Simulation summary

- Ga<sub>7</sub>P<sub>5</sub>Sb<sub>2</sub> (R3m): r2SCAN density 4.662 g/cm³, mean NN distance 2.394 Å, lattice parameter a 3.991 Å, c-axis length 68.67 Å, ⟨d<sub>NN</sub>⟩ (Ga site, 4-fold coordination) 2.450 Å
- zinc-blende cobalt mononitride: PBEsol density of electronic states g(E) within roughly 0.2 eV on either side of the Fermi level 0.706 states/eV per atom, Fermi-surface average of v<sub>F</sub> 5.068 10⁵ m/s, Hill shear modulus 52.97 GPa, Young's modulus (Voigt–Reuss–Hill average) 149.5 GPa, C11 329.1 GPa, C12 254.0 GPa
- CoNi2Si3P6 (C2): vdW-DF2 atomic volume 18 Å³/atom
- rhombohedral potassium niobate: r²SCANh calculated band gap E<sub>g</sub> 3.5 eV
- YNiCuSi2 (I-4m2): PBEsol ab-plane electron-phonon resistivity at room temperature 12.55 μΩ cm, e-ph resistivity at room temperature (I ∥ c) 7.752 μΩ cm, dimensionless electron–phonon coupling λ<sub>el</sub>-ph 0.266, electronic mean free path at room temperature 11.56 nm
- Sn4Se3S (Cm): r²SCAN+rVV10 formation energy -0.5 eV/atom
- BaCaPtGa (R3m): PET-OMAD-S (machine-learned potential) lowest zone-center optical phonon frequency (negative if imaginary) 56.07 cm-1
- Ag<sub>4</sub>Br<sub>3</sub>I (I-42m): B1WC calculated band gap E<sub>g</sub> 2.2 eV; vs experiment: AgBr0.75I0.25 (alloy, Fm-3m): band gap = 2.45 eV (4.2 K, analysis of the indirect optical absorption edge)
- BrC<sub>2</sub>KN<sub>2</sub> (C2/m): WC (remark: without LO-TO splitting) top zone-centre optical mode 2111 cm-1
- zinc germanate (I-42m): DD-r²SCANH calculated band gap E<sub>g</sub> 5.5 eV; vs experiment: Zn2GeO4 (R-3): band gap = 4.9 eV (300 K)
- Cr4Mg (I4/m): PBEsol calculated band gap E<sub>g</sub> 0.0 eV
- Sr2SeTe (R-3m): PBEsol (remark: without LO-TO splitting) top zone-centre optical mode 157 cm-1
- Ge<sub>6</sub>SSe<sub>4</sub>Te (P3m1): PBEsol lowest zone-center optical phonon frequency (negative if imaginary) 38.43 cm-1, average lattice thermal conductivity at room temperature 1.593 W m-1 K-1, κ<sub>ph</sub>(300 K) perpendicular to the c axis 1.776 W m-1 K-1, c-axis κ<sub>lat</sub> at room temperature 1.228 W m-1 K-1, lattice thermal conductivity (κ<sub>xx</sub> + κ<sub>yy</sub> + κ<sub>zz</sub>)/3 at room temperature with one isotope per element 1.606 W m-1 K-1
- Bi<sub>2</sub>O<sub>7</sub>Sc<sub>2</sub>Sr (R32): r²SCAN+D3(BJ) formation energy -2.5 eV/atom
- Sc4Al3InO12 (P-1): HSE06 (remark: doubtful: the cell and its end members may not have kept one structure) energy of mixing ΔE<sub>mix</sub> (reference states: ScAlO<sub>3</sub> and ScInO<sub>3</sub>, both in space group Pnma) 30.14 meV per atom
- HfSc3In4 (I4/mmm): LDA density of electronic states g(E) within roughly 0.2 eV on either side of the Fermi level 1.010 states/eV per atom
- BaTaRuAs2 (I-4m2): r2SCAN formation energy -0.8 eV/atom
- AgCuGa<sub>2</sub>Zr<sub>8</sub> (P422): HSE06 formation energy -0.2 eV/atom
- MgNZr<sub>3</sub> (Pmmm): optB88-vdW density of electronic states g(E) within roughly 0.2 eV on either side of the Fermi level 0.584 states/eV per atom
- MgCdHgZnS4 (Pm): HSE06 lowest zone-center optical phonon frequency (negative if imaginary) 36.37 cm-1
- half-Heusler GeHfPt (F-43m): r2SCAN formation energy -1.1 eV/atom
- AsGaIn<sub>4</sub>Sb<sub>4</sub> (R3m): r2SCAN lattice parameter a 4.516 Å, c-axis length 55.37 Å, density 5.557 g/cm³, mean NN distance 2.726 Å
- Cd<sub>2</sub>CuGaTe<sub>4</sub> (I-4): HSE12s Debye temperature Θ<sub>D</sub> from the average sound velocity 195.7 K
- Fe<sub>6</sub>Ge<sub>2</sub>SiSn<sub>3</sub> (Immm): TM density of electronic states g(E) within roughly 0.4 eV on either side of the Fermi level 0.649 states/eV per atom